Computed values

DFT (PBE) predicts that HgCd₂S₂Se (P3m1, No. 156) (remark: doubtful: the gap is so narrow that the bands may be crossed or inverted) has a theoretical direct gap Eg,dir of 0.094 eV.
PBE+D3(BJ) predicts that ZnCdP₂S₆ (C2, No. 5) (-1% (001) biaxial strain) has a hole effective mass (harmonic mean over directions) of 0.813 mₑ, a strain energy of 2.035 meV/atom and a half-trace of the in-plane stress tensor (compression negative) of -1.456 GPa.
PET-OMat-S (machine-learned potential) gives ZnMg₃O₄ (Cmmm, No. 65) a cell volume per atom of 9.8 Å^3/atom.
DFT (PBEsol) gives SnMgH₃ (Cmcm, No. 63) (under 6 GPa pressure) a DOS within ~0.2 eV of EF of 0.166 states/eV per atom.
Stillinger-Weber (force field) predicts that CdS (F4̄3m, No. 216) (in the CdSe lattice) has a VRH shear modulus G of 36.02 GPa, an aggregate Young's modulus Y (VRH) of 85.14 GPa, an elastic constant C11 of 84.88 GPa, an elastic constant C12 of 24.45 GPa, an elastic constant C44 of 40.51 GPa and a ν_VRH of 0.182. When unstrained CdS (P63mc) is measured, the shear modulus is 15 GPa, the Young's modulus is 41 GPa (polycrystal, 298 K) and the Poisson's ratio is 0.364 (isotropic average of measured elastic constants).
DFT-LDA predicts that Al₃Ga₂P₃As₂ (Cm, No. 8) ((100) in-plane biaxial strain of -4.5%, no out-of-plane cell relaxation) has a CBM effective mass of 0.32 mₑ.
r2SCAN meta-GGA predicts that SnGe₂Si₂ (Cm, No. 8) ((001) in-plane biaxial strain of +1.5%, no out-of-plane cell relaxation) has a nearest-neighbor distance averaged over all atoms of 2.451 Å, a shortest Ge nearest-neighbour distance of 2.408 Å and a distance from germanium to the furthest atom in its first coordination sphere of 2.657 Å.
optB88-vdW predicts that cubic SnSrO₃ (Pm3̄m, No. 221) has a cell volume per atom of 14.0 Å^3/atom. In experiments on SnSrO3 (Pnma), the volume is 13.13 Å³/atom (diffraction).
RPBE gives ZrN (P6₃/mmc, No. 194) ([11̄00] axis strained uniaxially by -3%) a cell volume per atom of 12.0 Å^3/atom. In the lab, unstrained ZrN (Fm-3m) shows a volume of 11.99 Å³/atom (diffraction).
SevenNet-l3i5+D3(BJ) (machine-learned potential) gives GaAlAsSb (R3m) (+1.5% shear strain between [1-100] and [11-20]) (remark: without LO-TO splitting) a highest phonon wavenumber at q = 0 (without LO–TO splitting) of 312 cm^-1.
DFT (PBE) predicts that SnPb₆Se₇ (I4/mmm, No. 139) ([001] axis strained uniaxially by -2%) has a length of lattice vector a of 4.390 Å, a c of 42.51 Å, a crystallographic density Dx of 7.761 g/cm^3, a nearest-neighbor distance averaged over all atoms of 3.023 Å, a shortest Se nearest-neighbour distance of 2.978 Å and a distance from selenium to the furthest atom in its first coordination sphere of 3.105 Å.
r2SCAN meta-GGA predicts that GaScYN₃ (Imm2, No. 44) (in the YScAlN₃ lattice) has a nearest-neighbor distance averaged over all atoms of 2.174 Å and a mean distance d_avg of the 6 nearest atoms from the Ga site of 2.221 Å.